DFT results

Crystal  Space group  Case  Functional  Calculated bandgap [eV]  expt.
Ru  -  (10-10) film, about 12 Å thick  r²SCAN  0.0  -
SnSSe  C2/m, No. 12  2D form, 1 layer  HSE  1.7  SnSSe (alloy, P-3m1): band gap = 1.59 eV (nanostructure, diffuse reflectance)